orthorhombic TiGeSi (F222, No. 22), -3% uniaxial deformation along [100]; GGA-PBE; density of states within about 0.2 eV of the Fermi level 0.380 states/eV per atom
β-NaS, at a pressure of 4 GPa; GW (G0W0@PBE); calculated band gap 2.97 eV
tetragonal LuPtBi (P4/nmm, No. 129); PET-OMAD-S (machine-learned potential); volume 25.2 Å³/atom
monoclinic MgMnSe2 (Cm, No. 8); PET-OMat-S (machine-learned potential); volume 26.3 Å³/atom
Ru5Si3 (Pbam); GGA-PBEsol; volume 12.8 Å³/atom
rhombohedral Pb4Sn3Se7 (R-3m, No. 166), (0001) in-plane biaxial strain of -1%; vdW-DF; calculated band gap 0.37 eV
tetragonal FePdNiPt (P4/mmm, No. 123), (001) in-plane biaxial strain of +1.2%; GGA-PBEsol; volume 13.2 Å³/atom
rhombohedral Ta2CrC2 (R-3m, No. 166), antiferromagnetic order between adjacent (11-20) planes; LDA; density of states within about 0.4 eV of the Fermi level 0.670 states/eV per atom; largest spin moment on one atom 1.166 μB
tetragonal ordered PbHf0.5Ti0.5O3 (P4/mmm, No. 123); GGA-PBEsol; lattice constant a 4.048 Å; lattice constant c 7.999 Å; density 9.335 g/cm³; mean distance to the nearest neighbour 2.140 Å
orthorhombic RuNi3Si8 (Cmmm, No. 65); GGA-PBEsol; volume 13.5 Å³/atom
rhombohedral Zr3Si3N8 (R3, No. 146), (0001) in-plane biaxial strain of -1.5%; HSE06@PBE; calculated band gap 3.93 eV
cubic DyNiSb (F-43m, No. 216); GGA-PBEsol; density of states within about 0.2 eV of the Fermi level 2.881 states/eV per atom; mean Fermi velocity 0.372 10⁵ m/s; spin polarisation near the Fermi level -96.33 %; largest spin moment on one atom 4.798 μB
rhombohedral ordered Ba0.5Sr0.5HfAu2Bi2 (R3m, No. 160); GGA-PBEsol; volume 28.1 Å³/atom
hexagonal MoN (P-62m, No. 189), lattice parameters set to TaN values; GGA-PBE; density of states within about 0.2 eV of the Fermi level 1.004 states/eV per atom
TiNbAl6 (Cmmm), -1.5% uniaxial strain along [100]; PET-OMat-S (machine-learned potential); energy relative to the unstrained cell 2.913 meV/atom; uniaxial stress, positive in tension -4.018 GPa
rock-salt YSb (Fm-3m, No. 225); revTPSS; volume 29.3 Å³/atom [measured: volume 29.28 Å³/atom (diffraction)]